First-principles data

* NaLi2CuS2 (sodium lithium copper sulfide) (#72): r2SCAN electron density of states mass 0.51 m_e, effective density of conduction states at 300 K 9e+18 per cm³, distance to the next conduction band 0.38 eV, hole mass 1.5 m_e, hole density of states mass 1.6 m_e, effective density of valence states at 300 K 5.2e+19 per cm³
* Hf2ON2 (#1): r2SCAN shifted to the HSE06 gap refractive index at 589 nm (at 51° from a) 2.57, refractive index at 589 nm (at 34° from b) 2.58, refractive index at 589 nm (at 39° from c) 2.60
* NaAgInBr6 (sodium silver indium bromide) (#149): r2SCAN+rVV10 net moment 0.11 μB/atom
* intermetallic LaMgNiCd (#36): r2SCAN field gradient Vzz (Cd) -2.80 ×10²¹ V/m², field gradient's asymmetry (Cd) 0.24
* Mg2FeRh5B2 (P4/mbm): r2SCAN calculated band gap 0.00 eV
* intermetallic SrIn6Sn5 (#71): HSE06 calculated band gap 0.00 eV
* fluorite-type CuAl2 (#225): r2SCAN volume 15.7 Å³/atom; vs measured: CuAl2 (I4/mcm): volume = 14.96 Å³/atom (diffraction)
* MnSe5 (manganese selenide) (#10): r2SCAN+rVV10 electron mass within layers 0.43 m_e, electron density of states mass 1.7 m_e, effective density of conduction states at 300 K 5.3e+19 per cm³, distance to the next conduction band of its spin 0.14 eV, hole mass 0.85 m_e, hole mass within layers 0.99 m_e